WO3 (P31m), (10-10) surface
functional: DFT-r2SCAN
remark: may be polar
γ_surf: 2.21 J m-2

La3RhAu5In3 (P3m1)
functional: DFT-r2SCAN
bulk elastic modulus: 69 GPa

NaAg2Be4Al3O10 (R-3m), temperature: 300
functional: Boltzmann equation in r2SCAN
isotropic average of the lattice thermal conductivity tensor at 300 K (Boltzmann transport, r2SCAN meta-GGA): 39.37 W/m·K
smallest principal value of the lattice thermal conductivity tensor at 300 K calculated with the r²SCAN functional: 13.15 W/m·K
ratio of the largest to the smallest principal lattice thermal conductivity at 300 K calculated with r2SCAN: 4
mean fractional phonon linewidth ⟨Γ/ω⟩ at T = 300 K from r²SCAN: 0.7 %
wave-like tunneling fraction of the lattice thermal conductivity at 300 K from the Boltzmann transport equation with r2SCAN: 1.02 %

MgFeScO4(110) surface (P4122)
functional: r2SCAN+U
ionization potential (IP): 5.66 eV

Cs2Cl (P4/nmm)
functional: vdW-DF3-opt2
mass per unit volume: 2.81 g/cm^3
formation energy ΔEcp relative to the most competing phases: 52 meV per atom
electronic DOS g(EF): 0.39 per eV per atom

Y2Ti2O7 (P21)
functional: r2SCAN, of the electrons alone, at long wavelengths
birefringence: 0.094
n: 2.222
measured: Y2Ti2O7 (Fd-3m): refractive index = 2.34 (quoted bulk value)

Li12B4O3N (R3m), no spin
functional: DFT-r2SCAN
atomic volume: 9.5 Å3/atom

BeGe4O9 (P21/m)
functional: DFT-r2SCAN
mass per unit volume: 5.71 g/cm^3
formation energy ΔEcp relative to the most competing phases: 26 meV per atom
cohesive energy (E_coh): 5.17 eV atom⁻¹

CdSiAs2(110) surface (P-42c)
functional: r2SCAN+rVV10
γ_surf: 0.68 J m-2

Sc2ReRu (P4/mmm)
functional: DFT-r2SCAN
atomic volume: 17.3 Å3/atom

Hf2BN (Cmcm)
functional: r2SCAN, from the Fermi surface
mean free-carrier plasma frequency ωpl: 4.28 eV

NaMo3Tc3Te3Se5 (R3)
functional: DFT-r2SCAN
λ (r2SCAN, 0.1 holes/atom): 3.05
Allen–Dynes log-average phonon frequency (0.1 holes/atom, r2SCAN): 9.5 meV
r2SCAN superconducting transition temperature from anisotropic theory with 0.1 holes per atom: 28.0 K
superconducting Tc at 0.1 holes/atom (r2SCAN): 28.4 K

TeSe (P4/nmm), wavelength: 633, thickness: 10
functional: DFT-r2SCAN
smallest eigenvalue of the plasma frequency tensor: 1.47 eV
second-highest principal plasma energy divided by the highest: 1
transparency bandwidth above the lowest plasmon energy: 0.54 eV
R(633 nm): 74 %
Q_LSP (−ε′/ε″) at 633 nm: 0.00
L*: 80

YScTe2Se2 (P21/c)
functional: DFT-r2SCAN
modulus of rigidity (G): 23 GPa
tensile modulus: 60 GPa

Cu2MgGeTe4 (I-42m)
functional: DFT-r2SCAN
bulk elastic modulus: 50 GPa

ScCuZnAsP(0001) surface (P3m1)
functional: DFT-r2SCAN
γ_surf: 0.75 J m-2

CuCd2AlTe4 (I-4)
functional: r2SCAN+rVV10
mass per unit volume: 5.61 g/cm^3
formation energy ΔEcp relative to the most competing phases: 3 meV per atom
cohesive energy (E_coh): 3.02 eV atom⁻¹

ZnAlAsTe (R3m)
functional: r2SCAN+rVV10
mass per unit volume: 4.85 g/cm^3
formation energy ΔEcp relative to the most competing phases: 48 meV per atom
cohesive energy (E_coh): 3.27 eV atom⁻¹

NaAuSn2Cl6(110) surface (Pa-3)
functional: DFT-r2SCAN
γ_surf: 0.16 J m-2

Be4GaO4N (Imm2)
functional: DFT-r2SCAN
heat of formation: -2.33 eV atom⁻¹

Sr2Y4Bi3O4Te (P4/mmm)
functional: DFT-r2SCAN
absolute reflectance anisotropy between polarizations at 633 nm: 26 points
a* minus b* in the CIE L*a*b* colour space: 41

Ba2AuAs (R-3m)
functional: r2SCAN+rVV10
bulk elastic modulus: 29 GPa

Sc3O4 (P2/c)
functional: DFT-r2SCAN
net magnetization: 0.00 μB/atom

NbO-type WN, spin-orbit: if heavy
functional: the Boltzmann equation for a metal (r2SCAN, scaled by Ziman's formula, with PBEsol's spin-orbit correction)
phonon-limited resistivity at 77 K from the Ziman formula (r2SCAN, including any spin-orbit correction): 3.10 micro-ohm cm

ZrB12 (Fm-3m)
functional: isotropic Eliashberg theory in PBEsol
isotropic Eliashberg Tc: 3.0 K
measured: superconducting temperature = 5.82 K

MgMnTi2O6 (R3)
functional: r2SCAN+U
mass per unit volume: 4.26 g/cm^3
formation energy ΔEcp relative to the most competing phases: 3 meV per atom

Fe2CoNi3Pt3 (C2)
functional: DFT-PBEsol
intrinsic (phonon-limited) resistivity along the easy transport direction at 300 K: 4.12 micro-ohm cm
average phonon-limited current spin polarization: 96 %
absolute value of the average spin polarisation of the phonon-limited current: 96 %
largest phonon-limited transport spin polarisation along any direction: 97 %

ordered LiZnIn0.5Ga0.5P2 (P-4m2)
functional: Boltzmann equation in r2SCAN
wave-like tunneling fraction of the lattice thermal conductivity at 300 K from the Boltzmann transport equation with r2SCAN: 1.56 %
average phonon broadening relative to mode frequency at 300 K from the BTE with the r2SCAN functional: 1.82 %

Ba2Ge3O8 (P-3)
functional: DFT-r2SCAN
calculated band-gap energy: 3.98 eV

Pr4As3 (I-43d)
functional: r2SCAN+rVV10
atomic volume: 26.6 Å3/atom

AlS (C2/m)
functional: DFT-HSE06
calculated direct gap Eg^dir: 2.50 eV

Sc4Ge2O4Te (I4/mmm)
functional: DFT-r2SCAN
bulk elastic modulus: 103 GPa